Computed values

AM05 run on tetragonal Si2W finished: theoretical band gap = 0.00 eV; vs expt.: Si2W (hexagonal, P6222): band gap 0.4 eV (film, resistivity vs temperature)
DFT (LDA) run on ZrTiTe4 (P2/m) (remark: doubtful: it includes the strain energy of another functional's geometry) finished: formation energy = -0.80 eV/atom
DFT-PBEsol run on AgCuIn4 (I422, tetragonal) finished: V/N = 20.4 Å³ per atom
DFT-PBEsol run on AlO3Sc (R3c, rhombohedral), Ge on the Al site (GeAl), 1/8 substitution finished: substitution energy = 5.84 eV
SevenNet-0 (machine-learned potential) run on CaF2-type CoSi2 finished: V/N = 12.9 Å³ per atom; vs expt.: volume 12.87 Å³/atom (diffraction)
DFT (LDA) run on CGe3 (11-20) surface (P3m1, trigonal), thickness t = 3.6 Å finished: mean nearest-neighbour (NN) spacing = 2.048 Å, film thickness t from the outermost nuclear positions = 2.942 Å, shortest nearest-neighbor distance = 1.831 Å
rev-vdW-DF2 run on 1T-PtSe2 (P-3m1, trigonal), Nb on the Pt site (NbPt), 1/9 substitution finished: DOS near E_F (about ±0.4 eV) = 0.320 states/eV per atom
WC run on B20 CoSi (001) surface, thickness t = 8.8 Å (remark: doubtful: it includes the strain energy of another functional's geometry) finished: surface formation energy = 2.33 J/m^2